Calculated properties

Compound, Space group, Functional, Computed band gap [eV], experiment
La2MoO6, "Ccce, #68", r2SCANh, 3.7, "La2MoO6 (I-42m): band gap = 3.65 eV (powder, absorption edge from reflection spectrum)"
Cu3PSe4, I-42m, HSE06, 1.3, Cu3PSe4 (Pmn21): band gap = 1.35 eV (optical band gap)